monoclinic Al$_3$CrN$_{12}$Ta$_3$Zn$_5$ in Pc, #7 by DFT (r2SCAN) (remark: the magnetic order is undecided) -> largest atomic moment 2.88 μB, magnetisation 0.16 T, lead of parallel spins over the best other order 0.0 meV per magnetic atom
orthorhombic CuKNpS$_3$ in Cmcm, #63 by hybrid DFT (HSE06) (remark: the magnetic order is undecided) -> largest atomic moment 2.96 μB, magnetisation 0.24 T, lead of parallel spins over the best other order 8 meV per magnetic atom
monoclinic As$_7$Fe$_6$GeMn$_2$ in Pm, #6 by DFT (r2SCAN) -> largest atomic moment 3.06 μB, lead of parallel spins over the best other order -54 meV per magnetic atom
Co8IrPt23 in P4/mmm by DFT (r2SCAN) -> largest atomic moment 2.28 μB, magnetisation 0.62 T, size of the spin polarisation at Fermi level 34 %, lead of parallel spins over the best other order 11 meV per magnetic atom
hexagonal Au$_3$C$_4$Zr$_6$ in P6$_3$/mmc, #194 by DFT (r2SCAN) (remark: the magnetic order is undecided) -> largest atomic moment 0.07 μB
cubic CoO$_4$Sc$_2$ in Fd$\bar{3}$m, #227 by r2SCAN+U+rVV10 -> largest atomic moment 2.56 μB, magnetisation 0.00 T, lead of parallel spins over the best other order -3 meV per magnetic atom
trigonal CrMnO$_7$Zr in P$\bar{3}$, #147 by r2SCAN+U+rVV10 (remark: the magnetic order is undecided) -> largest atomic moment 2.61 μB, magnetisation 0.28 T, lead of parallel spins over the best other order 0.0 meV per magnetic atom
fresnoite-type O$_8$Rb$_2$V$_3$ by DFT (r2SCAN) (remark: the magnetic order is undecided) -> largest atomic moment 0.61 μB, magnetisation 0.05 T, lead of parallel spins over the best other order 0.0 meV per magnetic atom
tetragonal InNi$_{12}$Zr$_3$ in P$\bar{4}$m2, #115 by DFT (r2SCAN) (remark: the magnetic order is undecided) -> largest atomic moment 0.11 μB, magnetisation 0.04 T, size of the spin polarisation at Fermi level 9 %, lead of parallel spins over the best other order 0.0 meV per magnetic atom
monoclinic Cu$_4$N$_{20}$Sc$_5$Zr$_{10}$ in C2/m, #12 by DFT (r2SCAN) (remark: the magnetic order is undecided) -> largest atomic moment 0.14 μB, magnetisation 0.02 T, size of the spin polarisation at Fermi level 59 %
cubic C$_3$Cr$_4$ in Pm$\bar{3}$m, #221 by DFT (r2SCAN) -> largest atomic moment 2.11 μB, magnetisation 0.00 T, size of the spin polarisation at Fermi level 0.00 %, lead of parallel spins over the best other order -102 meV per magnetic atom
orthorhombic chromium germanium carbide in Pmmn, #59 by DFT (r2SCAN) -> largest atomic moment 2.30 μB, magnetisation 0.00 T, size of the spin polarisation at Fermi level 0.00 %, lead of parallel spins over the best other order -62 meV per magnetic atom
CoIrSi in Pnma by DFT (r2SCAN) -> largest atomic moment 1.01 μB, magnetisation 0.00 T, size of the spin polarisation at Fermi level 0.00 %, lead of parallel spins over the best other order -10 meV per magnetic atom
triclinic Cu$_5$NO$_5$ in P$\bar{1}$, #2 by r2SCAN+U+rVV10 -> largest atomic moment 0.65 μB, magnetisation 0.00 T
tetragonal Cu$_2$RuSe$_4$Si in I$\bar{4}$2m, #121 by hybrid DFT (HSE06) (remark: the magnetic order is undecided) -> largest atomic moment 2.58 μB, magnetisation 0.00 T
trigonal HfNSc$_3$ in P$\bar{3}$m1, #164 by DFT (r2SCAN) -> largest atomic moment 0.38 μB, magnetisation 0.00 T, size of the spin polarisation at Fermi level 0.00 %, lead of parallel spins over the best other order -6 meV per magnetic atom
monoclinic Mn$_{15}$S$_{15}$SrTe in Cm, #8 by hybrid DFT (HSE06) -> largest atomic moment 4.44 μB, magnetisation 0.10 T, lead of parallel spins over the best other order -60.2 meV per magnetic atom
rhombohedral N$_{10}$Si$_2$Ta$_2$Ti$_5$ in R$\bar{3}$m, #166 by DFT (r2SCAN) (remark: the magnetic order is undecided) -> largest atomic moment 0.12 μB, magnetisation 0.02 T, size of the spin polarisation at Fermi level 10 %, lead of parallel spins over the best other order 0.0 meV per magnetic atom
monoclinic Te$_4$V$_5$ in C2/m, #12 by r2SCAN+rVV10 -> largest atomic moment 2.21 μB, magnetisation 0.00 T, size of the spin polarisation at Fermi level 0.00 %
trigonal CdNi$_{26}$Pt$_{49}$Rh$_2$ in P3, #143 by DFT (r2SCAN) -> largest atomic moment 1.17 μB, magnetisation 0.01 T, size of the spin polarisation at Fermi level 1 %, lead of parallel spins over the best other order -44 meV per magnetic atom
triclinic silver nickel oxide in P1, #1 by DFT (r2SCAN) (remark: the magnetic order is undecided) -> largest atomic moment 0.80 μB, magnetisation 0.10 T, size of the spin polarisation at Fermi level 55 %, lead of parallel spins over the best other order 0.0 meV per magnetic atom; vs measured: AgNiO2 (2H hexagonal, charge-ordered sqrt3 x sqrt3 cell, P6322): ordered moment = 1.522 μB (for Ni, 4 K, neutron powder diffraction)
rhombohedral titanium monosulphide in R3m, #160 by r2SCAN+rVV10 (remark: the magnetic order is undecided) -> largest atomic moment 0.50 μB, magnetisation 0.00 T, size of the spin polarisation at Fermi level 0.00 %, lead of parallel spins over the best other order -2 meV per magnetic atom
orthorhombic FO$_{11}$V$_6$ in Amm2, #38 by DFT (r2SCAN) -> largest atomic moment 1.18 μB, magnetisation 0.46 T, size of the spin polarisation at Fermi level 100 %, lead of parallel spins over the best other order 50 meV per magnetic atom
triclinic Mn$_8$O$_{33}$Sb$_{16}$ in P1, #1 by r2SCAN+U -> largest atomic moment 4.21 μB, magnetisation 0.00 T, lead of parallel spins over the best other order -25 meV per magnetic atom